DFT results

We ran revPBE on InAlS₃ in R3c (remark: doubtful: it includes the strain energy of another functional's geometry) and found that its ΔH_f is -0.7 eV atom⁻¹.
When Ru₂LaSi₂ in I4/mmm is calculated with PBEsol, the length of lattice vector a is 4.199 angstrom and the c-axis length is 9.846 angstrom. In experiments on it, a = 4.22, c = 9.951 Å (diffraction).
We ran MACE-MPA-0 (machine-learned potential) on the (10-10) surface of PtCrSb2 in P-3m1 (10.7 Å film) and found that its specific surface energy is 0.7 J/m^2.
We ran MACE-MPA-0 (machine-learned potential) on the (11-20) surface of InAlPAs in R3m (12.4 Å film) and found that its specific surface energy is 0.5 J/m^2.